Computed values

| Formula | Space group | Case | Method | Remark | Result | observed |
|---|---|---|---|---|---|---|
| Hf1 La1 N2 | R-3m | - | r2SCAN meta-GGA | - | ρλ perpendicular to the c-axis 12.32 10⁻¹⁶ Ω m²; c-axis resistivity–mean free path product 18.04 10⁻¹⁶ Ω m² | - |
| Ir1 Ni4 | I4/m | - | PET-OMat-S (machine-learned potential) | - | bulk elastic modulus 221 GPa | - |
| F6 Li1 Rb1 Zr1 | P312 | - | r2SCAN meta-GGA | - | lowest zone-center optical phonon frequency (negative if imaginary) 64.45 cm^-1; average high-frequency dielectric constant 1.948; direction-averaged n(0) 1.396; Δn (ne − no) -0.019 | - |
| Ru3As2 | P-3m1 | on the lattice of Ru3P2 | HSE06 hybrid DFT | - | calculated Eg 0.00 eV | - |
| Ag1 Rh2 Y3 | P4/mmm | -0.75% (001) biaxial strain | HSE06 hybrid DFT | doubtful | near-Fermi-level density of states (DOS, window half-width ≈ 0.2 eV) 0.671 states/eV per atom | - |
| Be1 K1 N1 | Cmce | - | MGGAC | - | electron band mass 0.53 m_e | - |
| Au1 Ga1 S2 | R-3m | - | r2SCAN meta-GGA | doubtful: two programs disagree under PBEsol | c 21.49 Å | - |
| O3 Pb1 Sn1 | R-3 | - | r2SCAN meta-GGA | - | mean atomic volume 17.4 Å³ per atom | O3 Pb1 Sn1 (Fd-3m): volume 15.39 Å³/atom (diffraction) |